r²SCAN predicts that tetragonal Pt9Pb [#139] has a formation enthalpy of -0.03 eV per atom.
r²SCAN gives tetragonal RuPdP [#129] a magnetic moment of 0.00 μB/atom.
PBE predicts that monoclinic Rb4EuSi2Se6 [#5] has a theoretical smallest direct gap of 0.60 eV.
PBE gives orthorhombic Eu(OH)2 [#62] a magnetic moment of 1.39 μB/atom.
r2SCAN linear response predicts that monoclinic NbMoCl6 [#5] (transition: Curie) has a Curie-Weiss temperature from linear response of -410 K.
HSE06 predicts that trigonal BiPoCl [#156] has a theoretical energy gap of 1.34 eV.
r²SCAN gives tetragonal PtAu2Zn2 [#139] (without spin polarization) a crystallographic density D_x of 15.50 g/cm³, a cohesion energy of 3.45 eV per atom and a total density of states (TDOS) at E_F of 0.21 per eV per atom.
HSE06 predicts that monoclinic NbTeBr3 [#13] has a theoretical energy gap of 1.57 eV.
r²SCAN predicts that orthorhombic Ta3Co2PtSn3 [#44] has a B_0 of 178 GPa.
HSE06 predicts that AsSeS [P3121] has a theoretical smallest direct gap of 2.67 eV.
PBE predicts that rhombohedral EuMoCN [#160] has a site magnetic moment (max.) of 6.24 μ_B, a magnetisation μ_0M of 0.00 T, a magnitude of the spin polarisation P at the Fermi energy of 0.0 % and an E(lowest non-FM order) − E(FM) of -6 meV per magnetic atom.
r²SCAN gives tetragonal CeMg5Ru4 [#83] a V/N of 16.7 Å^3/atom.
r²SCAN gives Ruddlesden-Popper Sr3Mo2O7 a V/N of 13.6 Å^3/atom.
r²SCAN predicts that serrabrancaite (MnPO4·H2O) has a V/N of 9.9 Å^3/atom. Experimentally, it has a volume of 9.76 Å³/atom (diffraction).
DD-RSH-CAM with spin-orbit coupling gives demicheleite-(I) (bismuth sulfoiodide) a theoretical energy gap of 1.89 eV. Experiment gives BiSI (Pnma) a band gap of 1.5 eV (powder, room-temperature diffuse reflectance).
r²SCAN gives hexagonal Ta2Ni3Ge [#194] a crystallographic density D_x of 12.80 g/cm³, an E_hull (compound itself excluded from the hull) of 27 meV/atom, a cohesion energy of 5.99 eV per atom and a total density of states (TDOS) at E_F of 0.51 per eV per atom.